First-principles data

monoclinic Bi4PO4Cl (C2/m, #12), -3% biaxial strain in the (001) plane by GLLB-SC → calculated smallest direct gap 1.111 eV
Ga6AsSb5 (Cm) by DFT-LDA (remark: doubtful: it includes the strain energy of another functional's geometry) → heat of formation -0.15 eV atom⁻¹
CsCl-type iron monosilicide by GGA-PBE (remark: doubtful) → density of states within about 0.2 eV of the Fermi energy 0.190 states/eV per atom, Fermi velocity averaged over the Fermi surface 2.380 10⁵ m/s
NaLiIr2O4 (P2/m), +2.4% biaxial strain in the (010) plane, other dimensions held by GGA-PBE → strain energy 9.495 meV/atom, mean in-plane stress σ_∥ (positive = tensile) 5.796 GPa
cubic Cs2YAuCl6 (Fm-3m, #225) by GGA-PBE → calculated band gap 2.02 eV
Ca2AlBiO6 (Fm-3m) by r²SCAN → mean atomic volume 12.0 A^3/atom
Hf4CN2 (I4/mmm) by PET-MAD-S 1.6 (machine-learned potential) → bulk modulus B 191 GPa
hexagonal WSeTe (P-6m2, #187), +3% biaxial strain in the (0001) plane, other dimensions held by GLLB-SC → conduction-band effective mass 0.42 m_e
Co2GeSi (P21), +1.2% uniaxial strain along [001] by GGA-PBEsol → mean atomic volume 11.3 A^3/atom
Zr3TiSe8 (Pmm2) by r²SCAN → hole conductivity effective mass (directional harmonic mean) 0.315 m_e
cubic MgY2S4 (Fd-3m, #227), on the lattice of MgSc2S4 by GGA-PBEsol → low-frequency dielectric constant 12.6
trigonal PbZnSe2 (P3m1, #156) by GGA-PBEsol → hole conductivity effective mass (directional harmonic mean) 0.438 m_e
monoclinic CdCoCl4 (C2/m, #12), -1.2% biaxial strain in the (100) plane by rev-vdW-DF2 → maximum local spin moment 2.491 Bohr magnetons, strain energy 2.106 meV/atom, mean in-plane stress σ_∥ (positive = tensile) -1.018 GPa
Mn2PCl (P4mm) by TPSS → calculated band gap 0.00 eV
BaZnOS (Cmcm) by DFT-LDA → mean atomic volume 18.5 A^3/atom [experiment: volume 19.47 Å³/atom (240 K, diffraction)]
orthorhombic ZrHf2Nb2N5 (Imm2, #44), on the lattice of ZrRu2Nb2N5 by DFT-LDA → density of states within about 0.2 eV of the Fermi energy 0.384 states/eV per atom
orthorhombic BN (boron nitride) (Fmm2, #42), -1% uniaxial strain along [010] by HSE06@PBE → calculated band gap 4.55 eV [experiment: unstrained BN (hexagonal, P63/mmc): band gap 5.96 eV (quasi-direct)]
rhombohedral Mg6ZnO7 (R-3m, #166), +0.5% biaxial strain in the (11-20) plane by PET-OMAD-S+D3(BJ) (machine-learned potential) → strain energy 0.559 meV/atom, mean in-plane stress σ_∥ (positive = tensile) 1.958 GPa
ilmenite-type LiAsO3 (R-3), +1.6% biaxial strain in the (0001) plane by GGA-PBEsol → lowest Γ-point phonon frequency excluding acoustic modes (imaginary reported as negative) 196.3 cm⁻¹, average ε_∞ 3.688, static refractive index n(0) averaged over directions 1.921, extraordinary minus ordinary refractive index -0.250
tetragonal Ba2SrPbO (P4/mmm, #123), +3.6% biaxial strain in the (001) plane by LAK (remark: doubtful) → strain energy 13.70 meV/atom
trigonal Ge5Si3 (P3m1, #156) by GGA-PBEsol → calculated smallest direct gap 0.280 eV
rhombohedral LiMoSe2 (R-3m, #166) by LAK → calculated band gap 0.00 eV
monoclinic ZrGeSiO6 (P2, #3) by GLLB-SC (remark: doubtful) → hole conductivity effective mass (directional harmonic mean) 3.371 m_e
tetragonal Mn2IrPd (P4/mmm, #123) by GGA-PBE (remark: not the ground state; doubtful) → heat of formation -0.14 eV atom⁻¹
monoclinic HfSe2 (hafnium(IV) selenide) (P21/c, #14), -1% biaxial strain in the (100) plane by r²SCAN (remark: doubtful) → average ε_∞ 11.63, static refractive index n(0) averaged over directions 3.411 [experiment: unstrained HfSe2 (P-3m1): electronic permittivity 8.05 (in the basal plane, infrared reflectivity), refractive index 2.84 (at 589 nm, only one index listed)]
monoclinic SnSi3O8 (P2/m, #10), -1.5% uniaxial strain along [001] by GGA-PBEsol → hole conductivity effective mass (directional harmonic mean) 1.288 m_e, strain energy 1.646 meV/atom, longitudinal stress in uniaxial tension (+) or compression (−) -3.786 GPa
BaTiO3 (Amm2), -1.5% uniaxial strain along [010] by GW (G0W0@PBE) → calculated smallest direct gap 3.816 eV [experiment: unstrained BaTiO3 (tetragonal, P4mm): smallest direct gap 3.05 eV (single crystal, 298 K, from k^2 extrapolation, optical absorption edge)]
rhombohedral CdSnO3 (cadmium metastannate) (R32, #155) by r²SCAN → lowest Γ-point phonon frequency excluding acoustic modes (imaginary reported as negative) 82.47 cm⁻¹
cubic FeIrMn2 (Fm-3m, #225), +1% uniaxial strain along [001] by SevenNet-l3i5 (machine-learned potential) → mean atomic volume 12.8 A^3/atom
orthorhombic HgBe3S2Se2 (Pmm2, #25) by GGA-PBEsol → mean atomic volume 18.0 A^3/atom
CuTe (cupric telluride), nanosheet, +3% biaxial strain in its plane by GGA-PBE → density of states within about 0.2 eV of the Fermi energy 0.411 states/eV per atom, average in-plane stress (tensile positive) 1.561 N/m
orthorhombic Ga2AlAs2Sb (Imm2, #44), -1.5% uniaxial strain along [100] by HSE06@PBE → calculated smallest direct gap 1.054 eV